Calculated properties

Zn3S2Se (space group I-4m2) by Stillinger-Weber (force field) -> atomic volume 21 A^3/atom
B2 YIn by LDA -> atomic volume 24 A^3/atom [experimental value: volume 27.65 Å³/atom (diffraction)]
ScCuAs2 (space group P4/nmm) by LDA -> atomic volume 16 A^3/atom
ZnO (space group F-43m), at 15 GPa by rigid-ion Morse (force field) -> atomic volume 11 A^3/atom [experimental value: ZnO (P63mc) at ambient pressure: volume 11.90 Å³/atom (293 K, diffraction)]
diniobium carbide (space group P-3m1), under 12 GPa by LDA -> atomic volume 13 A^3/atom
CdHg3Te4 (space group P-43m) by LDA -> atomic volume 33 A^3/atom
cubic rhenium trioxide (space group Pm-3m), +2.4% equibiaxial strain in (001) by PBEsol -> atomic volume 14 A^3/atom [experimental value: unstrained ReO3 (Pm-3m): volume 13.02 Å³/atom (diffraction)]
dolomite CaMgC2O6 (space group R-3) by PBE -> atomic volume 11 A^3/atom [experimental value: volume 10.69 Å³/atom (diffraction)]
B2 ZrRu (space group Pm-3m) by r²SCAN -> atomic volume 17 A^3/atom [experimental value: volume 17.16 Å³/atom (diffraction)]
YGaN<sub>2</sub> (space group P3m1) by PBE -> atomic volume 15 A^3/atom
WMoGeSi (space group P3m1) by r²SCAN -> atomic volume 15 A^3/atom
rock-salt ScS (space group Fm-3m), +1.6% uniaxial strain along [001] by r²SCAN -> atomic volume 18 A^3/atom [experimental value: unstrained ScS (Fm-3m): volume 17.23 Å³/atom (diffraction)]